First-principles data

Task: estimate the PBEsol result for tetragonal Ba2SnO4 [I4/mmm, No. 139].
Answer: calculated bandgap 2.38 eV

Q: What does r2SCAN+rVV10 give for LaCuSb2 [P4/nmm]?
A: The calculated bandgap is 0.00 eV.
Measurements on it find a band gap of 0 eV (a metal, no gap).

Q: What does HSE06 give for MgZn2O3 [P3m1]?
A: The calculated bandgap is 3.00 eV.
Experiment gives MgZn2O3 (alloy, P63mc) a band gap of 3.99 eV (film, optical transmission).

Task: estimate the r2SCAN result for rhombohedral ordered Sn2.5Ge0.5C2 [R3m, No. 160].
Answer: calculated bandgap 0.00 eV

Task: estimate the revPBE result for the (100) tetragonal rutile SnO2 surface (7.2 Å thin film).
Answer: calculated bandgap 1.72 eV
Experimentally, bulk SnO2 (rutile, P42/mnm) has a band gap of 3.8 eV (powder, UV-vis-NIR diffuse reflectance).

Task: estimate the PBEsol result for the (110) surface of TiTaRu2 [P4/mmm] (4.3 Å film).
Answer: calculated bandgap 0.00 eV

Q: What does LDA give for FeSi-type CrSi?
A: The calculated bandgap is 0.00 eV.
Experimentally, it has a band gap of 0 eV (metallic, no gap).

Task: estimate the PBE result for the (11-20) surface of layered hexagonal AlN [P63/mmc] (9.9 Å film).
Answer: calculated bandgap 1.98 eV
Experiment gives bulk AlN (hexagonal) a band gap of 6.2 eV (300 K, direct).